Calculated properties

With HSE, we obtain for Ge5Si3 [R3m] (+2.4% uniaxial strain along [11-20]) a lowest optical phonon at the zone centre (negative if imaginary) of 62.49 cm⁻¹.

Calculations on Sn4ZrS4Se6 [P3m1] with MGGAC yield an electron effective mass of 0.64 electron masses.

With PET-MAD-S 1.6 (machine-learned potential), we obtain for Hf4PtRh [P4/mmm] a volume of 19.0 Å³ per atom.

With HSE, we obtain for BeS (beryllium sulfide) [P4_2/mnm] a formation energy of -1.14 eV per atom. Measurements on BeS (F-43m) find a formation enthalpy of -233.9 kJ/mol (298 K).

With HSE12+SOC, we obtain for SrMgAuSi2 [F222] a theoretical band gap of 0.00 eV.

Calculations on InSnSe3 [P-31m] with HSE06+D3(BJ) yield a theoretical band gap of 0.73 eV.

With HSE, we obtain for In2SnGeTe4 [P2/m] a volume of 29.6 Å³ per atom.

Calculations on YGa2Si2 [C2/m] with HSE03 yield a density of states within about 0.2 eV of the Fermi level of 0.392 states/eV per atom.

Calculations on CdCu6Si [P-6m2] with AM05 yield a theoretical band gap of 0.00 eV.

With GGA-PBEsol, we obtain for CsRbSn2O3 [R-3m] an elastic Debye temperature of 226.6 K.

With r²SCAN+D3(BJ), we obtain for BiSeBr (bismuth selenobromide) [P6_3mc] (+2.25% (0001) biaxial strain, out-of-plane dimension fixed) (remark: without LO-TO splitting) a highest zone-center phonon of 181 cm⁻¹. Experimentally, BiSeBr (Pnma) has a highest zone-centre phonon of 180 cm⁻¹ (film, Raman).

With r²SCAN, we obtain for B4P3Sb [Amm2] a longest distance from Sb to its first shell of neighbours of 2.189 Å.

Calculations on Rb3NaLiI5 [Imm2] with GGA-PBEsol yield an electron effective mass of 0.29 electron masses.

Calculations on Ga2PN [P4/mmm] with HSE yield a density of states within about 0.2 eV of the Fermi level of 0.306 states/eV per atom and a mean Fermi velocity of 5.797 10⁵ m/s.

Calculations on CuTe (copper monotelluride) [P4_2/mnm] with HSE yield a theoretical band gap of 0.00 eV.

With GGA-PBEsol, we obtain for NaIn3P2Te2 [P-4m2] (-3% (001) biaxial strain, out-of-plane dimension fixed) an energy relative to the unstrained cell of 16.28 meV/atom and a mean in-plane stress, positive in tension of -3.006 GPa.